First-principles data

In experiments on BaF2 (Fm-3m), the bulk modulus is 58.1 GPa (298 K, ultrasonic pulse superposition). At the revTPSS level, cubic BaF2 in Fm-3m shows a bulk modulus B_0 of 56 GPa.

Experimentally, La2O3 (P-3m1) has a bulk modulus of 102 GPa (powder, high-pressure X-ray diffraction). According to optB88-vdW, A-La2O3 has a bulk modulus B_0 of 119 GPa.

In the lab, ZnS (P63mc) shows a bulk modulus of 80 GPa (energy-dispersive x-ray diffraction in a diamond anvil cell). At the r2SCAN+D4 level, wurtzite ZnS in No. 186 shows a bulk modulus B_0 of 80 GPa.

Experiment gives YSb (Fm-3m) a bulk modulus of 66 GPa (NaCl type). At the r2SCAN+rVV10, Reuss's bound at 300 K level, rock-salt YSb in Fm-3m shows a bulk modulus B_0 of 64 GPa.

Measurements on NbN (Fm-3m) find a bulk modulus of 292 GPa (single crystal, from measured single-crystal elastic constants). At the rev-vdW-DF2 level, rocksalt NbN shows a bulk modulus B_0 of 320 GPa.

When BiFeO3 (R3c) is measured, the bulk modulus is 100 GPa (powder, synchrotron XRD in a diamond anvil cell at room temperature). At the LAK level, α-BiFeO3 shows a bulk modulus B_0 of 91 GPa.

In experiments on CdS (P63mc), the bulk modulus is 61.5 GPa. At the r2SCAN+rVV10 level, greenockite (CdS) shows a bulk modulus B_0 of 63 GPa.

At the optB88-vdW level, CuSe3Br in No. 53 shows a bulk modulus B_0 of 23 GPa.